DFT results

We ran r2SCAN on a (100)-oriented surface of NiZnAl4 (P4/mcc) (without spin polarization) and found that its surface energy σ is 1.22 J m-2. We ran HSE06 on ZnThN2 (Pnma) and found that its calculated E_gap is 2.92 eV. When the (102) surface of Mg8GeSb (P4mm) is calculated with r²SCAN+rVV10, the surface energy σ is 0.73 J m-2. We ran r2SCAN on the (010) surface of ZnHf2Zr3Ta2O16 (P1) and found that its surface energy σ is 1.42 J m-2. We ran r2SCAN on diniobium nitride (Nb2N) (P-3m1) (spin-orbit: if heavy) and found that its ρph(300 K) along the best-conducting direction (r2SCAN, SOC-corrected where applicable) is 14.88 μΩ cm, its ρ_max/ρ_min over directions (r2SCAN, SOC-corrected where applicable) is 1.29, its phonon contribution to the resistivity at 77 K from Ziman's formula with the r2SCAN functional and any spin-orbit coupling (SOC) correction is 1.89 μΩ cm, its (1/ρ)(dρ/dT) of the phonon-limited resistivity at 300 K in r2SCAN with any SOC correction is 0.410 % per K, its electron transport relaxation time τtr at 300 K (Drude model, r2SCAN, incl. any SOC correction) is 8.0 fs and its Drude plasma frequency from r2SCAN, SOC-corrected where applicable is 5.90 eV. We ran r²SCAN+D3 on trifluorosulfonium tetrafluoroborate ((SF3)(BF4)) (P63mc) and found that its magnetic moment per atom is 0.00 μ_B/atom. We ran PBEsol on La4Ti3O12 (R-3) and found that its mean atomic volume is 12.1 Å³ per atom. When it is measured, the volume is 12.33 Å³/atom (diffraction). We ran r2SCAN on Mg8TiSn7N16 (P1) and found that its D_calc is 4.90 g/cm3, its energy above the lowest-energy combination of other phases is 16 meV/atom and its E_coh is 4.30 eV atom⁻¹.